formula  symmetry  case  method  remark  result  measured
Fe2C  Pnnm  spins ferromagnetic  PBEsol  -  atomic volume 9.1 Å³/atom  -
tetragonal Sc4Te  P-42_1c  -  PBEsol  -  density of states N(E) averaged over approximately EF ± 0.2 eV 0.991 states/eV per atom  -
rhombohedral RuIr3Sn4  R3  -  PBEsol  -  formation energy per atom -0.08 eV atom⁻¹  -
BaSrHfTiO6  Pmmm  -0.75% uniaxial strain along [001]  MACE-MPA-0 (machine-learned potential)  -  atomic volume 13.5 Å³/atom  -
cubic CoN  F-43m  -  PBE  -  unit-cell parameter a 4.248 Å; D_calc 6.321 g/cm3; ⟨dNN⟩ 1.839 Å; smallest first-neighbour distance of cobalt 1.839 Å; maximum first-shell Co–neighbour separation r_max 1.839 Å  a = 4.28 Å (powder, X-ray diffraction)
TiPd2Mg  P4/mmm  on the lattice of TiPd2Zn  PBE  -  calculated band gap 0.00 eV  -
cubic KHgCl3  Pm-3m  under an applied pressure of 2 GPa  r2SCAN  -  density of states N(E) averaged over approximately EF ± 0.2 eV 0.037 states/eV per atom  -
orthorhombic BaSrZr2O6  Imm2  -  HSE06  -  calculated direct band gap 5.200 eV  -
tetragonal WMoO6  P4/mmm  under an applied pressure of 8 GPa  r2SCAN  -  relative change in volume ΔV/V0 -3.037 %  -
hexagonal CuHg4P3  P-6m2  under an applied pressure of 1 GPa  PBEsol  -  unit-cell parameter a 4.582 Å; unit-cell parameter c 8.803 Å; D_calc 9.948 g/cm3; ⟨dNN⟩ 2.593 Å; mean first-shell distance ⟨R⟩ for the Hg site 2.838 Å  -
orthorhombic Ti2CN  Pmmm  ordered Pmmm structure  PBEsol  -  density of states N(E) averaged over approximately EF ± 0.4 eV 0.320 states/eV per atom  -
tetragonal RuCoVSi6  I4mm  -  MACE-MPA-0 (machine-learned potential)  -  lowest zone-centre optic mode frequency (negative when imaginary) 125.8 cm-1  -
monoclinic Mg2Hg2Se3Te  Pm  -  PBEsol  -  atomic volume 29.0 Å³/atom  -
B2 ScCu  -  -  PBE  -  atomic volume 17.4 Å³/atom  volume = 17.26 Å³/atom (diffraction)
SD-Li2PNO2  -  -  PBEsol  -  atomic volume 9.6 Å³/atom  -
V3PdZn8  P4/mmm  -  optB86b-vdW  not the ground state; doubtful  density of states N(E) averaged over approximately EF ± 0.4 eV 0.657 states/eV per atom; electron spin polarization in an energy window around EF 13.64 %; largest single-site spin moment (m_max) 1.544 μ_B  -